{"compound": "spinel FeV2O4", "experiment": "a = 8.47 Å (spinel)", "method": "PBEsol", "lattice constant a [Å]": 8.290}
{"compound": "zinc blende ZnS", "space_group": "F-43m, #216", "system": "point defect Au_{Zn}, 12.5% Au doping", "method": "r²SCAN", "lattice constant a [Å]": 5.420, "mean distance from the doped site to its 4 nearest neighbours [Å]": 2.435, "change in volume per atom [%]": 1.705}
{"compound": "CaAl2S4", "space_group": "I422", "method": "r²SCAN", "lattice constant a [Å]": 7.240, "lattice constant c [Å]": 5.879}
{"compound": "CsCr5S8", "space_group": "C2/m, #12", "experiment": "a = 17.915, b = 3.464, c = 8.732 Å (diffraction, on the paper's own axes)", "method": "r²SCAN", "remark": "not the ground state", "lattice constant a [Å]": 18.09, "lattice constant b [Å]": 3.515, "lattice constant c [Å]": 8.857}
{"compound": "Cs4FeO3", "space_group": "P-1, #2", "method": "r²SCAN", "lattice constant a [Å]": 7.048, "lattice constant b [Å]": 7.117, "lattice constant c [Å]": 10.02}
{"compound": "Hf2CoAl3", "space_group": "P63/mmc, #194", "method": "PBEsol", "lattice constant a [Å]": 5.184, "lattice constant c [Å]": 8.142}
{"compound": "Zr3Fe", "space_group": "P4/mmm, #123", "system": "point defect Mn_{Fe}, on 1 of 8 sublattice sites", "method": "PBEsol", "lattice constant a [Å]": 3.186, "lattice constant c [Å]": 7.345, "mean distance from the doped site to its 8 nearest neighbours [Å]": 2.724, "change in volume per atom [%]": -0.095}
{"compound": "Hf5TiC2N4", "space_group": "C2/m, #12", "system": "point defect Zr_{Hf} (site 2 of 3), 10% Zr doping", "method": "r²SCAN", "lattice constant a [Å]": 16.54, "lattice constant b [Å]": 3.194, "lattice constant c [Å]": 5.552, "mean distance from the doped site to its 6 nearest neighbours [Å]": 2.299, "change in volume per atom [%]": 0.402}
{"compound": "Sc4AgZn2Al", "space_group": "R-3m, #166", "method": "r²SCAN", "lattice constant a [Å]": 4.763, "lattice constant c [Å]": 23.34, "density [g/cm³]": 4.839, "mean distance to the nearest neighbour [Å]": 2.901, "shortest distance between two atoms [Å]": 2.888}
{"compound": "pentatitanium trisilicide", "space_group": "P63/mcm, #193", "system": "point defect Nb_{Ti} (8-fold site), on 1 of 20 sublattice sites", "method": "r²SCAN", "lattice constant a [Å]": 7.460, "lattice constant c [Å]": 5.124, "mean distance from the doped site to its 8 nearest neighbours [Å]": 2.633, "change in volume per atom [%]": 0.502}
{"compound": "Ti3RuPd4", "space_group": "P4/mmm, #123", "method": "r²SCAN", "lattice constant a [Å]": 3.182, "lattice constant c [Å]": 11.87}
{"compound": "Cd5HgS2Se4", "space_group": "P3", "method": "r²SCAN", "lattice constant a [Å]": 7.419, "lattice constant c [Å]": 6.992}
{"compound": "Mg3Sn2ZnO6", "space_group": "Pm", "system": "Sb substituting for Sn (site 1 of 2), 1 in 4", "method": "r2SCAN+D3(BJ)", "lattice constant a [Å]": 3.686, "lattice constant b [Å]": 4.162, "lattice constant c [Å]": 10.00, "mean distance from the doped site to its 4 nearest neighbours [Å]": 2.263, "change in volume per atom [%]": 1.502}
{"compound": "SrPd2P4", "space_group": "I4/mmm, #139", "method": "r²SCAN", "lattice constant a [Å]": 6.927, "lattice constant c [Å]": 5.656, "density [g/cm³]": 5.193, "mean distance to the nearest neighbour [Å]": 2.386, "mean distance from P to its 4 nearest neighbours [Å]": 2.282}
{"compound": "Mo4NiCuAl10", "space_group": "Pmmm, #47", "method": "r²SCAN", "lattice constant a [Å]": 3.751, "lattice constant b [Å]": 7.499, "lattice constant c [Å]": 8.197}
{"compound": "Heusler MgNi2In", "experiment": "a = 6.167 Å (Cu2MnAl type)", "method": "r²SCAN", "lattice constant a [Å]": 6.118, "density [g/cm³]": 7.441, "mean distance to the nearest neighbour [Å]": 2.649, "shortest distance between two atoms [Å]": 2.649}